DFT results

r2SCAN meta-GGA predicts that Ba2HfZrN4 (space group I-4) has an enthalpy of formation of -1.5 eV per atom.
r2SCAN meta-GGA predicts that anticotunnite Li$_{2}$O (ε$_{biax}$ = -1.2% in the (001) plane) has a lowest Γ-point phonon frequency excluding acoustic modes (imaginary reported as negative) of 157.9 cm^-1, a one-third of the trace of the high-frequency dielectric tensor of 2.864 and a long-wavelength index of refraction (isotropic average) of 1.692. Measurements on unstrained Li2O (Fm-3m) find an electronic permittivity of 2.68 (infrared reflectivity) and a refractive index of 1.644 (at 589.3 nm, 293 K).
PET-OMAD-S (machine-learned potential) gives Si5 Sn1 (space group Imm2) an incompressibility of 76 GPa.
DFT (PBEsol) gives As1 F6 Li1 (space group C2/m) (remark: without LO-TO splitting) a highest Γ-point phonon frequency of 660 cm^-1. As measured, As1 F6 Li1 (R-3) has a highest zone-centre phonon of 712 cm⁻¹ (powder, infrared absorption).